rigid-ion Morse (force field) predicts that GeSiO4 [Pc, No. 7] (remark: doubtful) has a V/N of 18.2 A^3/atom. RPBE predicts that a neutral titanium vacancy defect in BaTiO3 (barium titanium oxide) [Amm2, No. 38] ((001)-oriented, in-plane biaxial strain of +2.4%, supercell size 30 atoms) has a theoretical largest Eg near the Fermi energy of 2.520 eV and a theoretical highest occupied to lowest unoccupied eigenvalue gap of 0.000 eV. Experimentally, undoped BaTiO3 (tetragonal, P4mm) has a band gap of 3.2 eV. r2SCAN gives Zr2TaC3 (10-10) [P-3m1, No. 164] (film 8.4 angstroms in thickness) a ⟨dNN⟩ of 2.165 Å, a height difference between the highest and lowest nuclei in the film of 7.204 Å and a shortest interatomic distance of 2.060 Å. PBE predicts that B2NP [P3m1, No. 156] (remark: doubtful) has a relative permittivity εr (electronic contribution, averaged over directions) of 8.090 and a long-wavelength index of refraction (isotropic average) of 2.844. PBEsol gives CuZnO2 (110) [Pmma, No. 51] (film 6.0 angstroms in thickness) a ⟨dNN⟩ of 1.885 Å, a height difference between the highest and lowest nuclei in the film of 4.031 Å and a shortest interatomic distance of 1.826 Å. PBE gives KNaAg2Se2 [Cm, No. 8] a formation energy of -0.63 eV per atom. PBEsol predicts that the (100) surface of VS2 (vanadium disulfide) [P4_2/mnm, No. 136] (film 8.5 angstroms in thickness) has an electronic DOS in a window of about ±0.2 eV centered on the Fermi energy of 0.923 states/eV per atom. PBE gives the (010) surface of Mg3NiC4 [Immm] (6.5 Å film) a work function Φ of 4.27 eV. rev-vdW-DF2 gives Br substituting for Te (site 1 of 4) in WMo3Se4Te4 [P3m1] (1 in 16) a unit-cell parameter a of 3.409 Å, a lattice parameter c of 27.09 Å, a mean distance between the dopant and its 3 nearest neighbours of 2.617 Å and a ΔV/V (per-atom volumes) of -0.590 %. PBE predicts that Y2ScInN4 (010) [Cm, No. 8] (film 6.8 angstroms in thickness) has an ionisation energy of 3.78 eV. PBEsol gives WFeCo2P2 (100) [Pmn2_1, No. 31] (film 5.4 angstroms in thickness) a magnetization M of 0.13 μB per atom. PBE predicts that calcium on the lithium site in NaLiN2O6 [R-3, No. 148] (1 out of 4) (remark: doubtful: the moment doesn't fit the electron count, so bands are partly filled on this k-mesh) has a cell spin magnetic moment of 0.777 μ_B and a largest local magnetic moment (spin contribution) of 0.057 μ_B. PBEsol predicts that MoAl5 (10-10) [P6_322, No. 182] (film 4.2 angstroms in thickness) has a theoretical band gap of 0.00 eV. BKS (force field) predicts that SiO2 [I-4] (remark: doubtful) has a V/N of 15.4 A^3/atom. Measurements on SiO2 (P3221) find a volume of 12.58 Å³/atom (298 K, diffraction). PBEsol gives Mo3CP2 [R32, No. 155] a unit-cell parameter a of 5.404 Å, a lattice parameter c of 9.136 Å, a volumetric mass density of 7.802 g/cm3, a ⟨dNN⟩ of 2.333 Å and a shortest interatomic distance of 2.312 Å. revPBE predicts that CoNiSi4 [R-3m] (remark: doubtful) has an electronic DOS in a window of about ±0.2 eV centered on the Fermi energy of 0.194 states/eV per atom.